Simulation summary

DFT-PBE gives MgMnTe2 (P-3m1, no. 164) (remark: not the ground state) a density of 5.386 g/cm³, a mean distance to the nearest neighbour of 2.941 Å, a lattice constant a of 4.196 Å, a lattice constant c of 6.762 Å and a mean distance from the Te site to its 6 nearest neighbours of 2.954 Å. DFT-PBEsol predicts that FePd (Pm-3m, no. 221) (remark: not the ground state) has a density of 9.994 g/cm³, a mean distance to the nearest neighbour of 2.597 Å, a lattice constant a of 2.999 Å and a mean distance from the Pd site to its 8 nearest neighbours of 2.597 Å. As measured, MnCl2 (scacchite, R-3m) has a density of 2.977 g/cm³ (298 K, specific gravity). rev-vdW-DF2 gives MnCl2 (Fm-3m) (remark: not the ground state) a density of 3.347 g/cm³, a mean distance to the nearest neighbour of 2.727 Å, a lattice constant a of 6.297 Å and a shortest distance from Mn to another atom of 2.727 Å. DFT-PBEsol predicts that NbO6Pb2Zr (P4/mmm, no. 123) has a density of 8.421 g/cm³, a mean distance to the nearest neighbour of 2.198 Å, a lattice constant a of 4.090 Å, a lattice constant c of 8.188 Å and a mean distance from the Nb site to its 6 nearest neighbours of 2.028 Å. In experiments on LiRuGa2 (Fm-3m), a = 6.077 Å (diffraction). DFT-PBEsol gives LiRuGa2 (Fm-3m) a density of 7.684 g/cm³, a mean distance to the nearest neighbour of 2.590 Å, a lattice constant a of 5.981 Å and a mean distance from the Ru site to its 8 nearest neighbours of 2.590 Å. PBE+D3(BJ) predicts that BrPW (P-6m2, no. 187) has a density of 9.181 g/cm³, a mean distance to the nearest neighbour of 2.545 Å, a lattice constant a of 3.168 Å, a lattice constant c of 12.27 Å and a mean distance from the Br site to its 3 nearest neighbours of 2.646 Å. DFT-PBE predicts that AlBHf6Sb (P-6, no. 174) has a density of 11.64 g/cm³, a mean distance to the nearest neighbour of 2.730 Å, a lattice constant a of 7.536 Å, a lattice constant c of 3.570 Å and a mean distance from the Hf site to its first shell of neighbours of 3.071 Å. DFT-PBE gives CaFe2O6Pb (P4/mmm, no. 123) a density of 6.685 g/cm³, a mean distance to the nearest neighbour of 2.063 Å, a lattice constant a of 3.835 Å, a lattice constant c of 7.684 Å and a mean distance from the Ca site to its 12 nearest neighbours of 2.672 Å. DFT (LDA) gives Ga2NaZn2 (I4/mmm, no. 139) a density of 5.547 g/cm³, a mean distance to the nearest neighbour of 2.602 Å, a lattice constant a of 3.960 Å, a lattice constant c of 11.20 Å and a mean distance from the Ga site to its 5 nearest neighbours of 2.514 Å. DFT-PBE predicts that MnPtPd2Fe4 (Pmmm) has a density of 10.35 g/cm³, a mean distance to the nearest neighbour of 2.654 Å, a lattice constant a of 3.737 Å, a lattice constant b of 3.848 Å, a lattice constant c of 7.656 Å and a mean distance from the Fe site to its 12 nearest neighbours of 2.690 Å. DFT-r2SCAN predicts that ScOs2 (P63/mmc) (+0.5% uniaxial strain along [1-100]) has a density of 14.21 g/cm³, a mean distance to the nearest neighbour of 2.690 Å, a shortest distance from Os to its first shell of neighbours of 2.482 Å, a longest distance from Os to its first shell of neighbours of 3.079 Å and a mean transverse strain of -0.193 %. DFT-PBEsol predicts that C4Ge4PbSi7 (P3m1, no. 156) has a density of 4.732 g/cm³, a mean distance to the nearest neighbour of 2.071 Å, a lattice constant a of 3.550 Å, a lattice constant c of 23.86 Å and a mean distance from the Pb site to its 3 nearest neighbours of 2.241 Å. Experimentally, unstrained Sn (β, I41/amd) has a density of 7298.4 kg/m³ (288 K). DFT-PBEsol gives Sn (Ia-3) (-1% uniaxial strain along [001]) a density of 6.303 g/cm³, a mean distance to the nearest neighbour of 2.847 Å, a shortest distance from Sn to its first shell of neighbours of 2.847 Å, a longest distance from Sn to its first shell of neighbours of 2.851 Å and a mean transverse strain of 0.310 %. When FeSe (P4/nmm) is measured, the density is 6.7 g/cm³ (300 K). rev-vdW-DF2 predicts that FeSe (P6_3mc, no. 186) has a density of 6.923 g/cm³, a mean distance to the nearest neighbour of 2.290 Å, a lattice constant a of 3.142 Å, a lattice constant c of 7.564 Å and a shortest distance from Fe to another atom of 2.290 Å. PBE+D3(BJ) predicts that BiSe4V (P-6m2, no. 187) has a density of 6.932 g/cm³, a mean distance to the nearest neighbour of 2.714 Å, a lattice constant a of 3.502 Å, a lattice constant c of 12.99 Å and a mean distance from the Bi site to its 6 nearest neighbours of 2.887 Å. In the lab, NiS (millerite, R3m) shows a density of 5.5 g/cm³ (given as specific gravity). PBE+D3(BJ) predicts that NiS (P4/nmm, no. 129) has a density of 4.842 g/cm³, a mean distance to the nearest neighbour of 2.202 Å, a lattice constant a of 3.727 Å, a lattice constant c of 4.481 Å and a mean distance from the Ni site to its 4 nearest neighbours of 2.202 Å.